| Crystal | Space group | System | Method | Result | observed |
|---|---|---|---|---|---|
| Fe<sub>2</sub>S<sub>3</sub> | R-3c, No. 167 | -1.5% uniaxial strain along [0001] | DFT (PBE) | V/N 13.7 Å³/atom | - |
| 3C-SiC | - | +1.5% uniaxial strain along [110] | HSE06 hybrid DFT | theoretical E<sub>g</sub> (direct) 5.621 eV | unstrained SiC (3C, F-43m): smallest direct gap = 6.0 eV (298 K) |
| FePtPdNi | Pmmm | -3.6% biaxial strain in the (001) plane, other dimensions held | EAM (force field) | E(ε) − E(0) 46.46 meV/atom; average in-plane stress (tensile positive) -17.55 GPa | - |
| HfZrSe<sub>4</sub> | - | sheet | DFT (PBEsol) | lattice parameter a 3.723 Å; b-axis length 6.447 Å; mean nearest-neighbour distance 2.660 Å; z<sub>max</sub> − z<sub>min</sub> of the atomic positions 3.158 Å | - |
| CoNi3Si8 | C2/m | +1.2% shear strain between [010] and [100] | DFT (PBE) | theoretical band-gap energy 0.00 eV | - |
| PtSn<sub>4</sub> | Ccce, No. 68 | - | DFT (PBEsol) | V/N 23.4 Å³/atom | volume = 23.39 Å³/atom (diffraction) |
| VSiC<sub>2</sub> | P3m1, No. 156 | no spin | r2SCAN meta-GGA | V/N 11.0 Å³/atom | - |
| Ga<sub>2</sub>O<sub>3</sub> | C2/m, No. 12 | on the lattice of Al2O3 | DFT (PBEsol) | mean nearest-neighbour distance 1.814 Å; avg. 1NN shell distance (Ga site) 1.881 Å | - |